First-principles data

compound & space group & case & experiment & method & remark & result \\
\hline
Ca$_{3}$Cl$_{6}$Hg$_{3}$O$_{6}$PbSn$_{2}$ & Cm & - & - & GGA-PBEsol & - & ε$_{s}$ 15 \\
KMnCl3 & I4/mcm & neutral Mn vacancy, 30-atom cell, from the pure elements & - & SevenNet-0 (machine-learned potential) & - & E$_{f}$ 1.3 eV \\
tungsten mononitride & Pm$\bar{3}$m & C at the N position, 1 out of 12 & - & HSE & - & density of states within about 0.4 eV of the Fermi energy 0.219 states/eV per atom \\
K$_{4}$Sb$_{2}$Zn & R$\bar{3}$m & Cu at the Zn position, 1 out of 4 & - & r²SCAN & - & lattice parameter a 5.969 Å; c-axis lattice parameter 28.90 Å; average of the 2 shortest interatomic distances from the doping site 2.440 Å; per-atom volume change ΔV/V$_{0}$ -0.813 % \\
Cu2SiS3 & Fdd2 & (010) surface, 11.0 Å film & - & GGA-PBEsol & - & IP 5.3 eV \\
Ca3SiO5 & P63mc & Ge substituting for Si, 1 in 4 & - & r²SCAN+SOC & - & substitution energy E$_{sub}$ 3.8 eV \\
IrTi$_{3}$ & Fm$\bar{3}$m & (110)-oriented surface, d$_{slab}$ = 6.6 Å & - & r²SCAN & - & vacuum work function 4.2 eV \\
B6P5As & Cm & neutral As interstitial, 24-atom cell & - & HSE & - & calculated occupied-unoccupied gap 0.000 eV \\
AgCd$_{2}$GaS$_{4}$ & I$\bar{4}$2m & - & - & r²SCAN & - & effective mass of electrons 0.16 mₑ \\
Al$_{5}$Cu$_{4}$GaSc$_{2}$ & Cmmm & - & - & r²SCAN+SOC & - & E$_{f}$ -0.4 eV per atom \\
GeS$_{3}$Sc$_{4}$ & I4/mmm & - & - & SevenNet-0 (machine-learned potential) & - & atomic volume 19 Å^3/atom \\
PdAl & P213 & Ge substituting for Pd, 1 in 16 & - & GGA-PBEsol & - & density of states within about 0.4 eV of the Fermi energy 0.214 states/eV per atom \\
Cd$_{6}$SSe$_{4}$Te & Cm & neutral S-on-Se antisite (site 1 of 4), 36-atom cell, chemical potentials of the pure elements & - & HSE & doubtful: it includes the strain energy of another functional's geometry & E$_{f}$ 0.0 eV \\
tetragonal germania & - & Mg at the Ge position, 1 out of 8 & undoped GeO2 (rutile, P42/mnm): band gap = 4.68 eV (10 K, optical absorption) & HSE & - & calculated width of the largest electronic gap close to E$_{F}$ 2.716 eV; total spin magnetic moment of the cell 2 Bohr magnetons; maximum local spin moment 0.279 Bohr magnetons \\
AlSCl & P21/m & Si substituting for Al, 1 in 8 & - & DFT-LDA & - & total spin magnetic moment of the cell 0.996 Bohr magnetons; maximum local spin moment 0.210 Bohr magnetons \\
InRu$_{2}$Y$_{3}$ & P4/mmm & Pb at the In position, 1 out of 4 & - & r²SCAN+SOC & - & density of states within about 0.4 eV of the Fermi energy 0.485 states/eV per atom \\
InNZr$_{2}$ & Cmcm & (001)-oriented surface, d$_{slab}$ = 9.2 Å & - & TASK & - & density of states within about 0.2 eV of the Fermi energy 0.490 states/eV per atom \\
AgCrTe2 & R-3m & (10-10) surface, 3.4 Å film & - & r²SCAN & - & calculated energy band gap 0.0 eV \\
Ca$_{3}$Zn & Pnma & (010)-oriented surface, d$_{slab}$ = 5.0 Å & - & GGA-PBEsol & - & surface energy 0.6 J m⁻² \\
HgLaPd$_{2}$Zn & F222 & - & - & GGA-PBEsol & - & atomic volume 20 Å^3/atom \\
FeNi & I4$_{1}$/amd & (001)-oriented surface, d$_{slab}$ = 12.4 Å & - & BEEF-vdW & - & magnetic moment 1.7 μB per atom \\
InZnZr$_{4}$ & C2/m & - & - & BEEF-vdW & doubtful: it includes the strain energy of another functional's geometry & E$_{f}$ -0.2 eV per atom \\
Al$_{3}$In$_{2}$N$_{7}$Sc$_{2}$ & R$\bar{3}$m & - & - & PET-OMAD-S (machine-learned potential) & - & stiffness matrix element C44 108.3 GPa; Voigt-Reuss-Hill Poisson ratio ν$_{VRH}$ 0.255 \\
Ag$_{14}$GaSn & Amm2 & neutral Ag-site vacancy (site 2 of 7), 32-atom supercell & - & HISS & - & density of states within about 0.4 eV of the Fermi energy 0.249 states/eV per atom \\